First-principles data

tetragonal Pb4HgCo (I422)
functional: SevenNet-0 (machine-learned potential)
formation energy per atom: 0.21 eV per atom

orthorhombic TaLaN2O (Fmmm)
functional: PBEsol
formation energy per atom: -2.08 eV per atom

tetragonal Nb2TiN3 (I4/mmm)
functional: rSCAN
V/N: 10.3 Å^3/atom

wurtzite BP
functional: PBE+D3(BJ)
effective mass of electrons: 0.34 m_e
observed: BP (zincblende, F-43m): electron mass = 0.67 m_e (300 K)

cubic TiO2 (Fd-3m), +2.4% biaxial strain parallel to (001)
functional: GFN1-xTB (tight binding)
effective mass of electrons: 1.83 m_e
observed: unstrained TiO2 (anatase, I41/amd): electron mass = 1 m_e (approximate)

CsCl-type RuSi (Pm-3m), -3% uniaxial strain along [110]
functional: PBE
crystallographic density Dx: 8.540 g/cm3
mean nearest-neighbor separation: 2.496 Å
minimum distance from Si to its nearest neighbors: 2.496 Å
largest Si–ligand distance in the first coordination shell: 2.577 Å
average transverse strain: 1.131 %
observed: unstrained RuSi (β, B2, Pm-3m): density = 8.5 g/cm³

hexagonal Cu9Ni (P-6m2), +1% strain applied along the [11-20] axis
functional: PBEsol
unit cell dimension a: 2.503 Å
cell length c: 20.66 Å
crystallographic density Dx: 9.280 g/cm3
mean nearest-neighbor separation: 2.498 Å
minimum distance from Ni to its nearest neighbors: 2.487 Å
largest Ni–ligand distance in the first coordination shell: 2.529 Å

CdIn2GeO6 (P-6m2)
functional: MACE-MPA-0 (machine-learned potential)
V/N: 13.8 Å^3/atom

trigonal TiHf2O6 (P-3m1)
functional: PBEsol
hole effective mass mh* harmonically averaged over directions: 0.695 m_e

NbZr3N4 (Cmmm)
functional: PBE
unit cell dimension a: 6.431 Å
unit cell dimension b: 9.093 Å
cell length c: 3.222 Å
crystallographic density Dx: 7.448 g/cm3
mean nearest-neighbor separation: 2.271 Å
minimum distance from Zr to its nearest neighbors: 2.273 Å

3C-SiC (F-43m), +1% strain applied along the [110] axis
functional: HSE06@PBE
calculated energy band gap: 2.18 eV
observed: unstrained SiC (3C, F-43m): band gap = 2.3 eV (indirect)

Pb3ZrTi2O9 (P4mm)
functional: PBE
V/N: 14.4 Å^3/atom

rhombohedral LiF2H (R-3m), -2% biaxial strain parallel to (0001)
functional: GW (G0W0 from PBE)
calculated direct band gap: 12.72 eV

ZrTi3O8 (Cm), +0.8% biaxial strain in the (100) plane
functional: r²SCAN+D3(BJ)-ATM
calculated direct band gap: 3.414 eV

FePtPdNi (Pmmm), -1.2% biaxial strain in the (001) plane
functional: MACE-MPA-0 (machine-learned potential)
V/N: 13.5 Å^3/atom

HfTe2 (P-3m1), at 6 GPa
functional: LDA
V/N: 24.7 Å^3/atom

Ga2AlP2As (P3m1)
functional: PBE
V/N: 22.0 Å^3/atom

orthorhombic GeO2 (Pccn)
functional: PBEsol
effective mass of electrons: 0.40 m_e

tetragonal ZnAu2O4 (I41/amd)
functional: revPBE+D3(BJ)
hole effective mass mh* harmonically averaged over directions: 1.236 m_e

hexagonal Al2NP (P-6m2)
functional: LDA
remark: without LO-TO splitting
maximum zone-center phonon frequency (no LO-TO splitting): 759 cm-1

cubic perovskite SnCsI3, +2.4% strain applied along the [111] axis
functional: PBEsol
E_strain: 0.941 meV per atom
uniaxial normal stress (compression negative): 0.275 GPa

monoclinic V2Nb3N5 (C2/m)
functional: PET-OMat-S (machine-learned potential)
remark: not the ground state
V/N: 10.2 Å^3/atom

TeSe3 (P4/mmm)
functional: r2SCAN
remark: without LO-TO splitting
maximum zone-center phonon frequency (no LO-TO splitting): 160 cm-1

K2NaGaP2 (Ibam), -1.5% uniaxial strain along [010]
functional: PET-OMAD-S (machine-learned potential)
V/N: 24.9 Å^3/atom
observed: unstrained K2NaGaP2 (Ibam): volume = 25.56 Å³/atom (diffraction)

tetragonal Cd3STe2 (I-4m2), +2% biaxial strain parallel to (100)
functional: Stillinger-Weber (force field)
E_strain: 6.629 meV per atom
average in-plane normal stress (+ tensile, − compressive): 1.694 GPa

CsCl-type CoSi
functional: r2SCAN
net magnetic moment μ: 0.45 Bohr magnetons per atom

MoB2 (P63/mmc), +3% biaxial strain in the (11-20) plane
functional: PBEsol
V/N: 9.8 Å^3/atom
observed: unstrained MoB2 (P6/mmm): volume = 8.36 Å³/atom (diffraction)

B1 ScN
functional: AM05+SOC
density of states within about 0.2 eV of the Fermi energy: 0.030 states/eV per atom

KCuH3 (I4/mcm), +1.2% uniaxial strain along [110]
functional: PET-OMat-S+D3(BJ) (machine-learned potential)
V/N: 11.1 Å^3/atom

monoclinic TaLi5O5 (C2/m), -1.6% strain applied along the [100] axis
functional: optB88-vdW
remark: doubtful
hole effective mass mh* harmonically averaged over directions: 1.886 m_e

monoclinic SnCd3In2O8 (Cm)
functional: r2SCAN
effective mass of electrons: 0.16 m_e

MgAg3 (Pm-3m), on the lattice of MgPd3
functional: EAM (force field)
B0: 159 GPa